Simulation summary

ordered Ga0.375Al0.625N (Pm), substitutional scandium impurity at the aluminum site (site 3 of 4), on 1 of 10 sublattice sites | r²SCAN | unit-cell parameter a 5.077 Å | unit-cell edge length b 6.330 Å | lattice constant c 5.481 Å | ⟨d⟩ from the doped site to its 4 NNs 2.069 Å | volume change per atom 2.119 %
Cs2IrOCl5 (Cmcm), substitutional fluorine impurity at the oxygen site, on 1 of 4 sublattice sites | r²SCAN | unit-cell parameter a 7.144 Å | unit-cell edge length b 16.69 Å | lattice constant c 8.692 Å | mean distance between the dopant and the closest atom 1.937 Å | volume change per atom -0.018 %
ordered Mg0.25Cd0.25Zn0.5O (Pm) | r²SCAN | unit-cell parameter a 5.321 Å | unit-cell edge length b 3.314 Å | lattice constant c 5.845 Å | β angle of the conventional unit cell 90.50 degrees
TiMoCoAl intermetallic (F-43m), substitutional manganese impurity at the molybdenum site, on 1 of 8 sublattice sites | r²SCAN | unit-cell parameter a 6.122 Å | ⟨d⟩ from the doped site to its 8 NNs 2.638 Å | volume change per atom -0.696 %
Sc8Hf2Zr (P-1), Ti substituting for Sc (next to 2 Hf, 9 Sc and 1 Zr), 1 in 24 | r²SCAN | unit-cell parameter a 4.542 Å | unit-cell edge length b 7.216 Å | lattice constant c 8.596 Å | ⟨d⟩ from the doped site to its 12 NNs 3.190 Å | volume change per atom -1.044 %
LiScSi2O6 (C2/c), P substituting for O (4-fold site), 1 in 24 | HSE06 | unit-cell parameter a 10.05 Å | unit-cell edge length b 9.009 Å | lattice constant c 5.380 Å | mean distance between the dopant and the closest atom 2.129 Å | volume change per atom 3.496 %
Ga4GeSb2Se (I-42m), substitutional sulfur impurity at the antimony site, on 1 of 10 sublattice sites | r²SCAN | unit-cell parameter a 5.924 Å | lattice constant c 11.91 Å | ⟨d⟩ from the doped site to its 4 NNs 2.500 Å | volume change per atom -0.719 %
keithconnite (Pd20Te7), substitutional selenium impurity at the tellurium site (12-fold site), on 1 of 14 sublattice sites | GGA-PBEsol | unit-cell parameter a 11.78 Å | lattice constant c 11.16 Å | ⟨d⟩ from the doped site to its 12 NNs 2.826 Å | volume change per atom -0.545 %
RhPd4Zn5 intermetallic (P4/mmm) | r²SCAN | unit-cell parameter a 3.047 Å | lattice constant c 14.82 Å
Mg3ZnO4 (Cm), Au substituting for Mg (site 1 of 3), 1 in 12 | r²SCAN | unit-cell parameter a 11.86 Å | unit-cell edge length b 3.254 Å | lattice constant c 5.665 Å | ⟨d⟩ from the doped site to its 4 NNs 2.220 Å | volume change per atom 2.274 %
alpha-B, substitutional lithium (6-fold site), on 1 of 48 sublattice sites | HSE06 | unit-cell parameter a 4.833 Å | lattice constant c 12.64 Å | ⟨d⟩ from the doped site to its 6 NNs 2.040 Å | volume change per atom 0.359 %
Li5CuO4 (C2/m), Cd substituting for Cu, 1 in 7 | HSE06 | unit-cell parameter a 4.614 Å | unit-cell edge length b 9.249 Å | lattice constant c 4.601 Å | ⟨d⟩ from the doped site to its 4 NNs 2.061 Å | volume change per atom 1.885 %
Rh2Sn intermetallic (Pnma) | r²SCAN | unit-cell parameter a 5.547 Å | unit-cell edge length b 4.224 Å | lattice constant c 8.051 Å | mass per unit volume 11.43 g/cm3 | mean NN distance 2.655 Å | avg. distance from Rh to its 13 NNs 2.869 Å [experiment: a = 5.52, b = 4.221, c = 8.209 Å (diffraction, on the paper's own axes)]
Ba2LaO3, (001) film, about 12 Å thick (on the ordered crystal's own axes) | GGA-PBEsol | unit-cell parameter a 3.743 Å | unit-cell edge length b 5.328 Å | mean NN distance 2.508 Å | geometric thickness (center to center of the outermost atoms) 9.749 Å
Ti2NbCo6Pt3 intermetallic (Pm) | r²SCAN | unit-cell parameter a 5.231 Å | unit-cell edge length b 3.698 Å | lattice constant c 8.248 Å
ZrW2O8 (zirconium tungsten oxide) (Pmn2_1), substitutional fluorine impurity at the oxygen site (site 4 of 6), on 1 of 32 sublattice sites | HSE06 | unit-cell parameter a 5.920 Å | unit-cell edge length b 7.315 Å | lattice constant c 9.218 Å | mean distance between the dopant and the closest atom 1.914 Å | volume change per atom 0.364 %